First-principles data

With r2SCANh, we obtain for Bi1 O9 Sm1 W2 (Pnma, No. 62) (using the r²SCAN-relaxed structure) (remark: 4f levels left out) a calculated bandgap energy of 4.28 eV.
Calculations on As2 K3 S8 Sm1 (C2/c, No. 15) with HSEsol (remark: 4f levels left out) yield a calculated bandgap energy of 2.83 eV. In the lab, As2 K3 S8 Sm1 (C2/c) shows a band gap of 2.2 eV (UV/vis/NIR spectroscopy).
Calculations on delafossite AgInO2 (R-3m, No. 166) (using the r²SCAN-relaxed structure) with HLE17 yield a calculated bandgap energy of 1.09 eV. Experiment gives it a band gap of 1.9 eV (α, delafossite).
Calculations on Cd1 Na2 S4 Sn1 (C2, No. 5) (r2SCAN+rVV10 optimized structure) with mBJ yield a calculated bandgap energy of 3.28 eV.
With HSEsol, we obtain for Ba2 Ga1 Se4 (P21/c, No. 14) a calculated bandgap energy of 1.91 eV. In experiments on it, the band gap is 1.63 eV (UV/vis/NIR diffuse reflectance).
Calculations on B2 CsI with DFT (r2SCAN) yield a calculated bandgap energy of 4.48 eV. Measurements on it find a band gap of 6.14 eV (at 9 K, by three-photon spectroscopy, on a single crystal).
With r2SCAN-L, we obtain for Ag1 Cs2 F4 (Cmce, No. 64) a calculated bandgap energy of 0.47 eV. Experimentally, Ag1 Cs2 F4 (phase not stated) has an optical gap of 2.2 eV (optical absorption).
With rev-vdW-DF2, we obtain for In4 P6 S18 (P21/c, No. 14) a calculated bandgap energy of 1.40 eV.
With PBE0, we obtain for B1 BaO a calculated bandgap energy of 4.03 eV. Experimentally, it has a band gap of 3.98 eV (NaCl structure, 2 K, direct, at X).
With PBE0, we obtain for K4 Nb6 O17 (Pna21, No. 33) (using the r²SCAN-relaxed structure) a calculated bandgap energy of 5.08 eV. As measured, it has a band gap of 3.3 eV (layered photocatalyst).
With B3LYP, we obtain for Ge2 Na2 S6 Zn1 (Cc, No. 9) (using the r²SCAN-relaxed structure) (remark: it relaxed far from the starting structure) a calculated bandgap energy of 3.77 eV. Experimentally, it has a band gap of 3.25 eV.
With r2SCANh, we obtain for Ba2 Gd1 In1 Se5 (Cmc21, No. 36) (r2SCAN+rVV10 optimized structure) a calculated bandgap energy of 2.11 eV. Experimentally, it has a band gap of 2.24 eV (diffuse reflectance).
With r2SCANh, we obtain for EuTiO3 (Pm-3m) a calculated bandgap energy of 0.21 eV.
With r2SCANh, we obtain for H1 I3 O9 Sr1 (P21/c, No. 14) a calculated bandgap energy of 4.54 eV.
Calculations on rock-salt ScN with hybrid DFT (HSE06) yield a calculated bandgap energy of 0.90 eV. As measured, it has a band gap of 0.9 eV.
Calculations on Ag2 K1 P1 S4 (I-42m, No. 121) (using the r²SCAN-relaxed structure) with an optimally tuned hybrid with spin-orbit coupling yield a calculated bandgap energy of 2.86 eV. Experiment gives it a band gap of 2.92 eV (powder, optical absorption edge).